Computed values

SrAl2Te4 (Cccm, #66) was studied in DD-r²SCANH, where its calculated max. energy gap near EF equals 2.745 eV and its calculated E_LUMO − E_HOMO equals 2.745 eV.
hexagonal InGaO3 (P6_3/mmc, #194) was studied in RS-DDH, where its calculated max. energy gap near EF equals 3.696 eV and its calculated E_LUMO − E_HOMO equals 3.696 eV. Experiment gives InGaO3 (β-Ga2O3 type, C2/m) a band gap of 3.3 eV (approximate).
Within rev-vdW-DF2, Mg3Cd3SSe5 (Cm, #8) is found to have a calculated max. energy gap near EF of 1.424 eV and a calculated E_LUMO − E_HOMO of 1.424 eV.
Within DD-r²SCANH, the point defect Tl_In (site 2 of 3) in In3Ga2Al3P8 (Pm, #6) (dopant: Tl, 8.33%) is found to have a calculated max. energy gap near EF of 2.200 eV and a calculated E_LUMO − E_HOMO of 2.200 eV.
Within r²SCAN+D3(BJ), the neutral point defect v_Se (site 3 of 3) in Zn4SSe3 (P3m1, #156) (32-atom supercell) is found to have a calculated max. energy gap near EF of 1.885 eV and a calculated E_LUMO − E_HOMO of 1.885 eV.
Within DD-RSH-CAM, Ge substituting for Cd in zinc-blende CdTe (F-43m) (1 in 16) is found to have a calculated max. energy gap near EF of 1.330 eV and a calculated E_LUMO − E_HOMO of 1.330 eV. Experimentally, undoped CdTe (F-43m) has a band gap of 1.45 eV (bulk).
The neutral point defect v_K in CsKSb3 (Fmmm, #69) (30-atom supercell) was studied in HSE06, where its calculated max. energy gap near EF equals 0.273 eV and its calculated E_LUMO − E_HOMO equals 0.000 eV.
Within r2SCAN, SiGe3C4 (Cm, #8) is found to have a calculated max. energy gap near EF of 2.661 eV and a calculated E_LUMO − E_HOMO of 2.661 eV.
A neutral Sr vacancy in Sr3NiPtO6 (R-3c) (44-atom cell) was studied in HSE06 (remark: doubtful), where its calculated max. energy gap near EF equals 1.240 eV.
Se substituting for Br (site 1 of 3) in KTl4Br5 (Immm) (1 in 15) was studied in HSE06, where its calculated max. energy gap near EF equals 2.689 eV and its calculated E_LUMO − E_HOMO equals 0.000 eV.
Within HSE06, a 2D sheet of YFBr2 is found to have a calculated max. energy gap near EF of 5.030 eV and a calculated E_LUMO − E_HOMO of 5.030 eV.
The neutral point defect N_i in Sr3MnN3 (Cmcm, #63) (28-atom supercell) was studied in r²SCAN+rVV10, where its calculated max. energy gap near EF equals 0.276 eV and its calculated E_LUMO − E_HOMO equals 0.276 eV.
Within r²SCAN+rVV10, the point defect As_Sb (site 4 of 6) in In2GaAl3Sb6 (Pm, #6) (substitution level 1/24) is found to have a calculated max. energy gap near EF of 0.810 eV and a calculated E_LUMO − E_HOMO of 0.810 eV.
Within r2SCAN, the point defect Al_Sn (site 2 of 2) in SrCa3Sn4O12 (Pm, #6) (substitution level 1/8) is found to have a calculated max. energy gap near EF of 2.801 eV and a calculated E_LUMO − E_HOMO of 0.343 eV.
The point defect Te_Bi in K2Ca2SbBi (P4mm, #99) (substitution level 1/4) was studied in optB88-vdW (remark: doubtful: the moment doesn't fit the electron count, so bands are partly filled on this k-mesh), where its calculated max. energy gap near EF equals 1.134 eV and its calculated E_LUMO − E_HOMO equals 0.000 eV.
Within r²SCANh, InGaN2 (Cc, #9) is found to have a calculated max. energy gap near EF of 1.502 eV and a calculated E_LUMO − E_HOMO of 1.502 eV. When In0.5Ga0.5N (alloy, wurtzite, P63mc) is measured, the band gap is 1.75 eV (film, 295 K, optical absorption).
BaTiNiP2 (I-4m2, #119) was studied in HSE06 (remark: doubtful: the k-points may have missed a band edge, or a crossing of bands), where its calculated max. energy gap near EF equals 0.469 eV and its calculated E_LUMO − E_HOMO equals 0.469 eV.
Within LDA, the point defect Cd_Ga in GaAl4P2As3 (R3m, #160) (substitution level 1/4) (remark: doubtful: the moment doesn't fit the electron count, so bands are partly filled on this k-mesh) is found to have a calculated max. energy gap near EF of 0.778 eV and a calculated E_LUMO − E_HOMO of 0.000 eV.
Within r²SCAN50, the neutral point defect v_O in Mn2O3 (Ia-3, #206) (40-atom supercell) is found to have a calculated max. energy gap near EF of 3.681 eV, a calculated E_LUMO − E_HOMO of 3.681 eV, a total magnetic moment per cell of 66 μ_B and a largest atomic spin magnetic moment of 4.284 μ_B. As measured, Mn2O3 (Ia-3) has a band gap of 1.4 eV (film, optical absorptance).
Within HSE06, a neutral F vacancy (site 3 of 3) in CsHPtF6 (C2) (36-atom cell) is found to have a calculated max. energy gap near EF of 2.235 eV, a calculated E_LUMO − E_HOMO of 2.188 eV, a total magnetic moment per cell of 1 μ_B and a largest atomic spin magnetic moment of 0.597 μ_B.
Within GW (G0W0 from r²SCAN), the point defect Se_O (site 8 of 8) in SiO2 (P1, #1) (substitution level 1/40) is found to have a calculated max. energy gap near EF of 7.643 eV and a calculated E_LUMO − E_HOMO of 7.643 eV. As measured, undoped SiO2 (quartz, P3121) has a band gap of 9.0 eV (approximate).
The neutral point defect v_Cd (site 2 of 4) in Cd4ZnS3Se2 (Cm, #8) (30-atom supercell) was studied in PBEsol, where its calculated max. energy gap near EF equals 1.007 eV and its calculated E_LUMO − E_HOMO equals 1.007 eV.
The point defect N_O in Rb3WO3F3 (R3, #146) (substitution level 1/9) was studied in PBE0 (remark: doubtful), where its calculated max. energy gap near EF equals 2.898 eV.
Within HSE06, Pd substituting for Cu in chalcopyrite CuBSe2 (I-42d) (10% Pd) (remark: doubtful) is found to have a calculated max. energy gap near EF of 1.027 eV.
The neutral point defect v_Zn in Cd3ZnS4 (Cc, #9) (32-atom supercell) was studied in HSE06, where its calculated max. energy gap near EF equals 1.732 eV, its calculated E_LUMO − E_HOMO equals 0.000 eV, its total magnetic moment per cell equals 2 μ_B and its largest atomic spin magnetic moment equals 0.346 μ_B.
Within PBEsol, the neutral point defect v_C (next to 4 Si) in Ti2Si3C5 (Imm2, #44) (50-atom supercell) is found to have a calculated max. energy gap near EF of 0.717 eV and a calculated E_LUMO − E_HOMO of 0.000 eV.
The point defect In_B in Ga2BP3 (Cm, #8) (substitution level 1/6) was studied in B3LYP, where its calculated max. energy gap near EF equals 2.225 eV and its calculated E_LUMO − E_HOMO equals 2.225 eV.
Cd2HgZnTe4 (P-42m, #111) was studied in HSE06, where its calculated max. energy gap near EF equals 1.207 eV and its calculated E_LUMO − E_HOMO equals 1.207 eV.
The point defect Ni_Zn in hexagonal ZnTiO3 (dopant: Ni, 12.5%) was studied in PBEsol+U, where its calculated max. energy gap near EF equals 3.369 eV and its calculated E_LUMO − E_HOMO equals 3.369 eV. Experimentally, undoped ZnTiO3 (R-3) has a band gap of 3.1 eV.
A neutral In-on-Ga antisite (site 1 of 2) in InGa3Al2N6 (P2) (24-atom cell) was studied in AM05, where its calculated max. energy gap near EF equals 1.810 eV and its calculated E_LUMO − E_HOMO equals 1.810 eV.
Within HSE06, Ti2HgBr4 (C2/m) (remark: doubtful) is found to have a calculated max. energy gap near EF of 0.756 eV and a calculated E_LUMO − E_HOMO of 0.756 eV.
Within HSE06, As substituting for O in TiO2-II (Pbcn) (1 in 32) is found to have a calculated max. energy gap near EF of 1.697 eV, a calculated E_LUMO − E_HOMO of 1.198 eV, a total magnetic moment per cell of 1 μ_B and a largest atomic spin magnetic moment of 0.560 μ_B. Experimentally, TiO2 (Pbcn) has an optical gap of 3.18 eV (nanostructure, roughly, taken as an indirect gap, at an unstated temperature, by EELS and diffuse reflectance, on a nanocrystalline powder).